DFT results

Calculations on CrBaS2 (space group No. 129) with PBEsol yield an electronic DOS in a window of about ±0.2 eV centered on the Fermi energy of 0.153 states/eV per atom, a spin polarization near the Fermi level of 56.72 % and a largest atomic spin magnetic moment of 3.206 μB.

With r²SCAN, we obtain for a Ga2Rh3Mn(11-20) slab (space group No. 164) (8.5 Å film) a magnetic moment per atom of 0.79 μB/atom.

With PET-MAD-S 1.6 (machine-learned potential), we obtain for Sn4Zn2Sr3 (space group No. 12) a shear modulus (VRH average) of 22.98 GPa, an E_Hill of 56.88 GPa, a Poisson's ratio (Voigt–Reuss–Hill average) of 0.238, a polycrystalline P-wave velocity of 3.445 km/s, a transverse sound velocity vt of the polycrystalline aggregate of 2.021 km/s and a θD from elastic constants of 218.4 K.

Calculations on a P substitutional on N (next to 5 Al and 1 Ga) in Al2GaN3 (space group No. 129) (1 in 24) with evGW@r²SCAN yield a computed largest Eg near the Fermi energy of 2.872 eV and a computed highest occupied to lowest unoccupied eigenvalue gap of 2.872 eV. In the lab, Al2GaN3 (alloy, P63mc) shows a band gap of 4.87 eV (film, optical transmittance and reflectance).